{"compound": "Ge₂O₆SnZr", "space_group": "P4/mmm", "method": "GW (G₀W₀@HSE06)", "calculated smallest direct gap [eV]": 2.487, "median ħω of optical transitions [eV]": 5.451}
{"compound": "AlInMgS₂Te₂", "space_group": "C2", "system": "using the CdAlInS₂Te₂ cell parameters", "method": "DFT-LDA", "calculated smallest direct gap [eV]": 1.284}
{"compound": "MgZn5Se2Te4", "space_group": "P3m1", "system": "+2.4% biaxial strain in the (0001) plane", "method": "TASK", "calculated smallest direct gap [eV]": 2.111}
{"compound": "Hf₂PtSe₆", "space_group": "R3̄", "method": "PBEsol0", "calculated smallest direct gap [eV]": 2.335}
{"compound": "As₅Ga", "space_group": "Cc", "method": "r²SCAN-L", "calculated smallest direct gap [eV]": 0.774}
{"compound": "Ag₃KS₂Se₂Zr", "space_group": "Cmm2", "method": "AM05", "calculated smallest direct gap [eV]": 2.085}
{"compound": "TaNbO5", "space_group": "Cm", "system": "+4.5% shear strain between [001] and [010]", "method": "r²SCAN0", "calculated smallest direct gap [eV]": 5.579}
{"compound": "C₁₀H₆Tl₂F₄N₄", "space_group": "C2/m", "system": "at 3 gigapascals", "method": "PBEsol+D3(BJ)", "calculated smallest direct gap [eV]": 1.711}
{"compound": "BaLaO₆SrTa", "space_group": "Cm", "system": "-1.5% uniaxial strain parallel to [001]", "method": "sX-LDA", "calculated smallest direct gap [eV]": 5.036}
{"compound": "C₃H₈ClNO₄", "space_group": "P2₁/c", "system": "at 1 gigapascals", "method": "SCAN+rVV10", "calculated smallest direct gap [eV]": 7.012}
{"compound": "Al₂LuO₆Y", "space_group": "P3̄m1", "system": "+2% uniaxial strain parallel to [11̄00]", "method": "DD-r²SCANH", "calculated smallest direct gap [eV]": 6.849}
{"compound": "NbO₅V", "space_group": "P4/nmm", "method": "DD-RSH-CAM", "calculated smallest direct gap [eV]": 4.213, "median ħω of optical transitions [eV]": 9.022}
{"compound": "C₁₄H₈S₂", "space_group": "P2₁/c", "method": "DD-r²SCANH", "calculated smallest direct gap [eV]": 4.535, "experiment": "optical gap 3.25 eV (powder, absorption edge in diffuse reflectance)"}
{"compound": "stannite CuInMn₂Se₄", "system": "-1% uniaxial strain parallel to [110]", "method": "HSE", "calculated smallest direct gap [eV]": 1.892, "hole effective mass mh* harmonically averaged over directions [mₑ]": 0.589, "largest on-site spin moment [μB]": 4.508, "E(ε) − E(0) [meV/atom]": 0.407, "uniaxial stress σ (positive in tension) [GPa]": -0.522}
{"compound": "BiGeLaN₂O₂", "space_group": "P3m1", "method": "HSE", "calculated smallest direct gap [eV]": 2.724}
{"compound": "W3S2Se2Te2", "space_group": "P3m1", "system": "-2% biaxial strain in the (0001) plane", "method": "DFT-LDA", "remark": "doubtful: the gap is so narrow that the bands may be crossed or inverted", "calculated smallest direct gap [eV]": 0.469}
{"compound": "C₄H₆N₂S₂Ge", "space_group": "Pmmn", "method": "DD-r²SCANH", "calculated smallest direct gap [eV]": 6.452}
{"compound": "Al₄Ga₃InN₈", "space_group": "R3m", "method": "GGA-PBEsol", "calculated smallest direct gap [eV]": 1.227}
{"compound": "In8AlGaP6Sb4", "space_group": "C2", "system": "+4.5% shear strain between [100] and [010]", "method": "HSE03+SOC", "calculated smallest direct gap [eV]": 0.334}
{"compound": "AsGa₃InSb₃", "space_group": "Amm2", "system": "using the InAl₃AsSb₃ cell parameters", "method": "HSE", "calculated smallest direct gap [eV]": 0.439, "median ħω of optical transitions [eV]": 3.628}
{"compound": "Al₄GaN₅", "space_group": "I4/m", "method": "DD-r²SCANH", "calculated smallest direct gap [eV]": 5.963}
{"compound": "CaAgSb", "space_group": "Pnma", "system": "+1% biaxial strain in the (001) plane", "method": "HSE", "calculated smallest direct gap [eV]": 0.816, "median ħω of optical transitions [eV]": 3.351, "E(ε) − E(0) [meV/atom]": 1.221, "half-trace of the in-plane stress tensor (compression negative) [GPa]": 0.857}
{"compound": "Hg₂PbSSe₂", "space_group": "Cmc2₁", "method": "DFT-LDA", "calculated smallest direct gap [eV]": 1.327}
{"compound": "Al₄CdSb₄Se", "space_group": "R3m", "system": "-1.2% uniaxial strain parallel to [112̄0]", "method": "HSE", "calculated smallest direct gap [eV]": 1.501, "E(ε) − E(0) [meV/atom]": 1.094, "uniaxial stress σ (positive in tension) [GPa]": -0.976}
{"compound": "BaIn₂O₄", "space_group": "P2₁/m", "system": "-1.6% (100) biaxial strain", "method": "r²SCAN", "calculated smallest direct gap [eV]": 3.042, "experiment": "unstrained BaIn2O4 (monoclinic, P21/c): band gap 2.8 eV (powder, diffuse reflectance)"}
{"compound": "AlB₄N₅", "space_group": "I4̄m2", "system": "(100) in-plane biaxial strain of -1.5%, no out-of-plane cell relaxation", "method": "GFN1-xTB (tight binding)", "calculated smallest direct gap [eV]": 2.420}
{"compound": "BeCd₃S₂Te₂", "space_group": "R3m", "method": "HISS", "calculated smallest direct gap [eV]": 1.345, "hole effective mass mh* harmonically averaged over directions [mₑ]": 0.337}
{"compound": "Cd₄Hg₂SeTe₅", "space_group": "Cm", "method": "LAK", "calculated smallest direct gap [eV]": 0.533}
{"compound": "scheelite-type CaMoO₄", "method": "HSE", "calculated smallest direct gap [eV]": 4.864, "experiment": "band gap 3.79 eV (tetragonal scheelite, powder, UV-vis diffuse reflectance)"}
{"compound": "O₄Os", "space_group": "I4̄2m", "system": "at 4 gigapascals", "method": "r²SCAN+D3(BJ)", "calculated smallest direct gap [eV]": 3.322}
{"compound": "O₆Si₂Ti", "space_group": "C2", "system": "+2.4% uniaxial strain parallel to [010]", "method": "r²SCAN", "calculated smallest direct gap [eV]": 4.837}
{"compound": "BGa₂N₃", "space_group": "Imm2", "system": "at 7.5 gigapascals", "method": "GW (G₀W₀@HSE06)", "calculated smallest direct gap [eV]": 4.856}